When Al3GaPAs2Sb in Cm is calculated with DFT (PBEsol), the bulk modulus K is 69 GPa. We ran SevenNet-0 (machine-learned potential) on rock-salt CaSe in Fm-3m and found that its bulk modulus K is 45 GPa. Measurements on it find a bulk modulus of 51 GPa (equation of state). When AlIn3 in I4/mmm is calculated with DFT (PBE), the bulk modulus K is 40 GPa. When TiNiGe2 in Pmn21 is calculated with PET-OMat-S (machine-learned potential), the bulk modulus K is 112 GPa. We ran PET-OMAD-S+D3(BJ) (machine-learned potential) on Cd2Zn2S3Te in P3m1 and found that its bulk modulus K is 62 GPa. When AlIn2GaN4 in Pm is calculated with DFT (PBE), the bulk modulus K is 144 GPa. We ran PET-MAD-S 1.6 (machine-learned potential) on Sn3SiC4 in P-43m and found that its bulk modulus K is 160 GPa. When AlIn3PAs2Sb in Pm is calculated with DFT (PBE), the bulk modulus K is 51 GPa.